First-principles data

compound & symmetry & functional & volume [Å³ per atom] & experiment \\
\hline
LiCeMgHg & F$\bar{4}$3m & r²SCAN & 23.5 & - \\
NaCuO2 & C2/m & HSE & 11.6 & volume = 11.44 Å³/atom (diffraction) \\
CsVF6 & P63mc & r²SCAN+rVV10 & 19.5 & - \\
Ti2Cu & I4/mmm & GGA-PBE & 15.5 & - \\
pyrite-type zinc diselenide & - & r²SCANh & 20.8 & - \\
KAgS & P6$_3$/mmc & HSEsol & 24.2 & - \\
Pd3S4Br2 & C2/m & optB86b-vdW & 21.5 & - \\
ScTe (scandium monotelluride) & Cmcm & GGA-PBE & 30.5 & ScTe (P63/mmc): volume = 24.71 Å³/atom (293 K, diffraction) \\